formula	space group	experiment	theory	remark	result
AuCuSi	F-43m, No. 216	-	vdW-DF3-opt1	-	elastic constant C44 33.20 GPa; Poisson's ratio (Hill average) 0.402; longitudinal speed of sound in a polycrystal 4.086 km/s; transverse speed of sound in a polycrystal 1.655 km/s; elastic Debye temperature 222.5 K
Sc2IrNi3	R-3m	-	PET-OMat-S (machine-learned potential)	-	elastic constant C44 64.46 GPa; Poisson's ratio (Hill average) 0.317; longitudinal speed of sound in a polycrystal 5.255 km/s; transverse speed of sound in a polycrystal 2.720 km/s; elastic Debye temperature 372.2 K
Hf2MoPd	P4/mmm	-	PET-OMat-S (machine-learned potential)	-	elastic constant C44 46.88 GPa; Poisson's ratio (Hill average) 0.347; longitudinal speed of sound in a polycrystal 4.136 km/s; transverse speed of sound in a polycrystal 2.000 km/s; elastic Debye temperature 254.3 K
Cs2InCl5	I4mm, No. 107	-	SG4	-	elastic constant C44 4.01 GPa; Poisson's ratio (Hill average) 0.302; longitudinal speed of sound in a polycrystal 2.004 km/s; transverse speed of sound in a polycrystal 1.067 km/s; elastic Debye temperature 106.7 K
V2Pt3Zn	P4/mmm, No. 123	-	MACE-MPA-0 (machine-learned potential)	-	elastic constant C44 108.8 GPa; Poisson's ratio (Hill average) 0.300; longitudinal speed of sound in a polycrystal 4.817 km/s; transverse speed of sound in a polycrystal 2.575 km/s; elastic Debye temperature 352.6 K
ordered ZrSi0.5Ge0.5O4	I-4m2, No. 119	-	hybrid DFT (HSE06)	-	elastic constant C44 98.36 GPa; Poisson's ratio (Hill average) 0.306; longitudinal speed of sound in a polycrystal 8.368 km/s; transverse speed of sound in a polycrystal 4.425 km/s; elastic Debye temperature 656.2 K
chalcopyrite CuGaSe2	-	Debye temperature = 262 K (calorimetric, specific heat)	DFT (r2SCAN)	-	elastic constant C44 43.92 GPa; Poisson's ratio (Hill average) 0.300; longitudinal speed of sound in a polycrystal 4.529 km/s; transverse speed of sound in a polycrystal 2.419 km/s; elastic Debye temperature 287.8 K
Ca2H3Br	P-3m1, No. 164	-	DFT (PBEsol)	-	elastic constant C44 31.55 GPa; Poisson's ratio (Hill average) 0.229; longitudinal speed of sound in a polycrystal 5.265 km/s; transverse speed of sound in a polycrystal 3.122 km/s; elastic Debye temperature 422.6 K
AuIn2	I4/mcm, No. 140	AuIn2 (CaF2 type, Fm-3m): Debye temperature = 187 K (calorimetric, extrapolated to 0 K)	PET-MAD-S 1.6 (machine-learned potential)	-	elastic constant C44 4.80 GPa; Poisson's ratio (Hill average) 0.417; longitudinal speed of sound in a polycrystal 2.552 km/s; transverse speed of sound in a polycrystal 0.965 km/s; elastic Debye temperature 115.6 K
BaSrPd2P2	P-3m1	-	MACE-MPA-0 (machine-learned potential)	-	elastic constant C44 26.36 GPa; Poisson's ratio (Hill average) 0.319; longitudinal speed of sound in a polycrystal 4.302 km/s; transverse speed of sound in a polycrystal 2.218 km/s; elastic Debye temperature 258.6 K
TiWCu	P4/nmm, No. 129	-	PET-OMat-S (machine-learned potential)	-	elastic constant C44 83.58 GPa; Poisson's ratio (Hill average) 0.304; longitudinal speed of sound in a polycrystal 5.064 km/s; transverse speed of sound in a polycrystal 2.688 km/s; elastic Debye temperature 364.3 K
SrCuGaN	P4/nmm	-	PET-OMat-S (machine-learned potential)	-	elastic constant C44 23.89 GPa; Poisson's ratio (Hill average) 0.331; longitudinal speed of sound in a polycrystal 4.542 km/s; transverse speed of sound in a polycrystal 2.284 km/s; elastic Debye temperature 292.9 K
Sc2Pt3Sn	P-3m1	-	SevenNet-l3i5 (machine-learned potential)	-	elastic constant C44 9.56 GPa; Poisson's ratio (Hill average) 0.437; longitudinal speed of sound in a polycrystal 3.669 km/s; transverse speed of sound in a polycrystal 1.228 km/s; elastic Debye temperature 158.1 K
BaTa2O6	P-31m, No. 162	-	MACE-MPA-0 (machine-learned potential)	-	elastic constant C44 31.56 GPa; Poisson's ratio (Hill average) 0.301; longitudinal speed of sound in a polycrystal 4.526 km/s; transverse speed of sound in a polycrystal 2.415 km/s; elastic Debye temperature 318.0 K
TaW4Mo5	P4/mmm	-	EAM (force field)	-	elastic constant C44 125.7 GPa; Poisson's ratio (Hill average) 0.303; longitudinal speed of sound in a polycrystal 5.574 km/s; transverse speed of sound in a polycrystal 2.961 km/s; elastic Debye temperature 390.6 K
TiPtO4	I41md	-	SevenNet-0 (machine-learned potential)	-	elastic constant C44 68.85 GPa; Poisson's ratio (Hill average) 0.365; longitudinal speed of sound in a polycrystal 6.144 km/s; transverse speed of sound in a polycrystal 2.836 km/s; elastic Debye temperature 425.5 K
AgCd2AlS4	I-42m, No. 121	-	PET-MAD-S 1.6 (machine-learned potential)	-	elastic constant C44 26.15 GPa; Poisson's ratio (Hill average) 0.365; longitudinal speed of sound in a polycrystal 4.470 km/s; transverse speed of sound in a polycrystal 2.060 km/s; elastic Debye temperature 242.2 K
LaTiIr2Ga	I-4m2, No. 119	-	PET-OMat-S (machine-learned potential)	-	elastic constant C44 16.51 GPa; Poisson's ratio (Hill average) 0.419; longitudinal speed of sound in a polycrystal 3.840 km/s; transverse speed of sound in a polycrystal 1.430 km/s; elastic Debye temperature 179.3 K
Ti2Co3Ge	P63/mmc	-	SevenNet-0 (machine-learned potential)	-	elastic constant C44 40.96 GPa; Poisson's ratio (Hill average) 0.364; longitudinal speed of sound in a polycrystal 6.038 km/s; transverse speed of sound in a polycrystal 2.792 km/s; elastic Debye temperature 399.4 K
Ba2CaRuO6	Fm-3m, No. 225	-	DFT (r2SCAN)	not the ground state	elastic constant C44 52.18 GPa; largest spin moment on one atom 1.202 μB; Poisson's ratio (Hill average) 0.287; longitudinal speed of sound in a polycrystal 5.897 km/s; transverse speed of sound in a polycrystal 3.221 km/s; elastic Debye temperature 438.4 K
hR24-WB3	R-3m, No. 166	-	SevenNet-0 (machine-learned potential)	-	elastic constant C44 112.0 GPa; Poisson's ratio (Hill average) 0.320; longitudinal speed of sound in a polycrystal 6.790 km/s; transverse speed of sound in a polycrystal 3.490 km/s; elastic Debye temperature 552.6 K
TaNb4Ge3	I4/mcm, No. 140	-	PET-OMAD-S (machine-learned potential)	-	elastic constant C44 64.39 GPa; Poisson's ratio (Hill average) 0.283; longitudinal speed of sound in a polycrystal 5.497 km/s; transverse speed of sound in a polycrystal 3.025 km/s; elastic Debye temperature 395.6 K
Ga4Al2N3P3	R3, No. 146	-	SevenNet-l3i5 (machine-learned potential)	-	elastic constant C44 31.23 GPa; Poisson's ratio (Hill average) 0.325; Vickers hardness (empirical estimate) 4.731 GPa; longitudinal speed of sound in a polycrystal 5.399 km/s; transverse speed of sound in a polycrystal 2.749 km/s; elastic Debye temperature 366.9 K
Y2HfN3	P-3m1, No. 164	-	SevenNet-l3i5 (machine-learned potential)	-	elastic constant C44 109.5 GPa; Poisson's ratio (Hill average) 0.272; longitudinal speed of sound in a polycrystal 6.433 km/s; transverse speed of sound in a polycrystal 3.600 km/s; elastic Debye temperature 500.5 K
Ta2Pt	I4/mcm, No. 140	-	EAM (force field)	-	elastic constant C44 66.77 GPa; Poisson's ratio (Hill average) 0.361; longitudinal speed of sound in a polycrystal 3.983 km/s; transverse speed of sound in a polycrystal 1.857 km/s; elastic Debye temperature 238.5 K
Sc4Au3In	R-3m, No. 166	-	PET-MAD-S 1.6 (machine-learned potential)	-	elastic constant C44 36.76 GPa; Poisson's ratio (Hill average) 0.318; longitudinal speed of sound in a polycrystal 4.034 km/s; transverse speed of sound in a polycrystal 2.084 km/s; elastic Debye temperature 255.3 K
TiPt2Ga	P63/mmc, No. 194	-	PET-OMat-S (machine-learned potential)	-	elastic constant C44 25.31 GPa; Poisson's ratio (Hill average) 0.381; longitudinal speed of sound in a polycrystal 4.330 km/s; transverse speed of sound in a polycrystal 1.900 km/s; elastic Debye temperature 251.2 K
Mo3InS3	P63/m, No. 176	-	PET-MAD-S 1.6 (machine-learned potential)	-	elastic constant C44 8.85 GPa; Poisson's ratio (Hill average) 0.335; longitudinal speed of sound in a polycrystal 3.315 km/s; transverse speed of sound in a polycrystal 1.650 km/s; elastic Debye temperature 198.3 K
TlPtAsO6	P312, No. 149	-	SevenNet-l3i5 (machine-learned potential)	-	elastic constant C44 37.91 GPa; Poisson's ratio (Hill average) 0.322; longitudinal speed of sound in a polycrystal 4.665 km/s; transverse speed of sound in a polycrystal 2.390 km/s; elastic Debye temperature 344.5 K
KMgSbCl6	P312, No. 149	-	PET-OMat-S (machine-learned potential)	-	elastic constant C44 5.73 GPa; Poisson's ratio (Hill average) 0.321; longitudinal speed of sound in a polycrystal 3.118 km/s; transverse speed of sound in a polycrystal 1.601 km/s; elastic Debye temperature 169.9 K
ordered Cd0.4Hg0.6S0.4Te0.6	R3m, No. 160	-	DFT (PBEsol)	-	elastic constant C44 12.54 GPa; Poisson's ratio (Hill average) 0.360; longitudinal speed of sound in a polycrystal 3.071 km/s; transverse speed of sound in a polycrystal 1.436 km/s; elastic Debye temperature 154.2 K
Fe3Co2Pt	P-3m1	-	DFT (PBEsol)	-	elastic constant C44 28.80 GPa; largest spin moment on one atom 2.793 μB